Simulation summary

protactinium diantimonide (PaSb2) (P4/nmm); MACE-MPA-0 (machine-learned potential); K_0: 81 GPa
Al2 Cu1 Ru1(110) surface (Cmme), film thickness 8.7 Å; DFT (LDA); density of states within about 0.2 eV of the Fermi energy: 0.521 states/eV per atom
CdI2-type hafnium disulfide, 2D slab, number of layers: 2; optB86b-vdW; ionisation energy: 6.46 eV
C3 N1 Zr4 (R-3m), Hf substitutional on Zr (Hf(Zr)) (next to 6 C), Hf doping level: 25%; DFT-PBE; lattice constant a: 3.305 Å; c: 32.30 Å; avg. dopant–NN distance (6 neighbors): 2.334 Å; change in average atomic volume: -1.049 %
AgHgAsS3 (Cc), neutral S vacancy (next to 2 Ag, 1 As and 1 Hg), 36-atom cell, from the pure elements; DFT-r2SCAN; formation enthalpy: 1.78 eV
Ir1 Mn3(0001) surface (P6_3/mmc), film thickness 5.9 Å; DFT-PBE (remark: doubtful: it includes the strain energy of another functional's geometry); E_surf: 3.04 J m-2
orthorhombic Ag2SO4 (Fddd), (010) surface, 14.2 Å film; DFT-PBEsol; E_surf: 0.24 J m-2
Nb2W2S5Se3 (P3m1); PBE+D3(BJ); lattice constant a: 3.268 Å; c: 24.55 Å
sodium plumbite (Na2PbO2) (P2_12_12_1), (010) facet, film thickness 13.5 Å; DFT-PBEsol; calculated E_g (direct): 2.260 eV
Cl2 I1 Li3(110) surface (I4/mmm), film thickness 13.7 Å; DFT (LDA); CBM depth below vacuum: 1.81 eV
Co1 Fe1(100) surface (Cmmm), film thickness 7.0 Å; DFT-PBEsol; nearest-neighbor distance averaged over all atoms: 2.365 Å; slab thickness d between the centres of the outermost atoms: 5.502 Å; minimum interatomic distance: 2.340 Å
Ti4CN3 (P4/mmm), (110) surface, 4.2 Å film; DFT-PBEsol; E_surf: 1.69 J m-2
Al5B2P7 (Cm); DFT-r2SCAN; lattice constant a: 6.417 Å; b-axis length: 25.76 Å; c: 3.648 Å
SrCu2Sb2 (P4/nmm), (100) surface, 6.8 Å film; DFT-r2SCAN; vacuum work function: 4.14 eV
Ca1 Se4 Y2 (I4_1/amd); DFT-PBE; calculated largest eigenvalue gap in the neighborhood of the Fermi level: 2.163 eV; calculated energy separation between the highest filled and lowest empty states: 2.163 eV
Cd2 Se3 Te1 Zn2 (Pmm2), Sb substitutional on Se (Sb(Se)) (site 2 of 2), 1 out of 12; DFT-PBE; lattice constant a: 4.261 Å; b-axis length: 8.591 Å; c: 6.189 Å; avg. dopant–NN distance (4 neighbors): 2.673 Å; change in average atomic volume: 1.263 %
C1 Ge1 Si2 (P6_3mc), Ga substitutional on Si (Ga(Si)) (3-fold site), Ga doping level: 25%; DFT-PBEsol; density of states within about 0.4 eV of the Fermi energy: 0.161 states/eV per atom
InBP2 (R3m), (11-20) surface, 3.7 Å film; DFT-PBE; E_surf: 0.10 J m-2
Mo1 S3 Se1 W1 (P3m1), neutral Se vacancy (V(Se)), pure-element reservoirs, 24-atom supercell; DFT (LDA) (remark: doubtful: it includes the strain energy of another functional's geometry); formation enthalpy: 2.85 eV
Sc5Al3N8 (P-6m2), neutral N vacancy (site 4 of 5), 48-atom cell, from the pure elements; SevenNet-l3i5 (machine-learned potential); formation enthalpy: 2.89 eV
Al4 As1 P1 Sb2(010) surface (Cm), film thickness 4.1 Å; DFT (LDA); calculated E_g (direct): 1.898 eV
B2 YRh; DFT-r2SCAN; density of states within about 0.4 eV of the Fermi energy: 0.417 states/eV per atom
Fe1 Ni3, (111)-cut slab, thickness: approx. 8 Å; DFT-PBEsol; density of states within about 0.2 eV of the Fermi energy: 0.859 states/eV per atom; maximum local spin moment: 2.962 Bohr magnetons
2H-WSSe (P6_3mc), 2D slab, number of layers: 3; DFT-HSE06; calculated E_g: 0.85 eV [experiment: WSSe (P3m1): optical gap 1.9 eV (film, 1 layer, 0 K, photoluminescence)]
Eu1 Mg1 (Pm-3m); DFT-PBE; lattice constant a: 4.000 Å; D_calc: 4.574 g/cm3; nearest-neighbor distance averaged over all atoms: 3.464 Å; minimum interatomic distance: 3.464 Å
GeBiSbTe4 (R3m), sheet, 1 layer; HSE06@PBE; calculated E_g (direct): 0.910 eV [experiment: bulk GeBiSbTe4 (trigonal, R-3m): band gap 0.2 eV]
In2AlPAs2 (Cm); DFT-PBE; lattice constant a: 13.92 Å; b-axis length: 4.210 Å; c: 5.957 Å; conventional-cell β: 115.2 degrees
tungsten (W) (Pm-3n), (111) facet, film thickness 5.5 Å; DFT-PBEsol; calculated E_g: 0.00 eV [experiment: bulk W (β, Pm-3n): band gap 0 eV (a metal, no gap)]
C1 Hf1 Si1 Ti1 (Pmn2_1); DFT-PBEsol; lowest ω_opt(Γ) (< 0 if imaginary): 79.09 cm-1
beta-gallium oxide, F substitutional on O (F(O)) (site 3 of 3), 1 out of 18; DFT-r2SCAN; substitution energy E_sub: 1.13 eV
Nb1 O8 Ta2 V1 (C222); DFT-PBEsol; magnetic moment: 0.29 Bohr magnetons per atom
Al1 As3 In2(100) surface (I-4m2), film thickness 6.4 Å; HSE06@PBE; ionisation energy: 5.35 eV